First-principles data

DFT (PBEsol) gives omega-phase Ti a cell volume per atom of 16.5 Å³ per atom. Measurements on Ti (P63/mmc) find a volume of 17.64 Å³/atom (diffraction).

PET-MAD-S 1.6 (machine-learned potential) gives rock-salt LiF (pressure: 6 GPa) a cell volume per atom of 7.5 Å³ per atom. In experiments on LiF (Fm-3m) at ambient pressure, the volume is 8.17 Å³/atom (diffraction).

DFT-LDA predicts that B2 PdCu has a cell volume per atom of 12.6 Å³ per atom. As measured, PdCu (Pm-3m) has a volume of 13.34 Å³/atom (diffraction).

r2SCAN meta-GGA gives L12 ScAl3 (space group Pm-3m) (-3% biaxial strain in the (110) plane) a cell volume per atom of 16.3 Å³ per atom.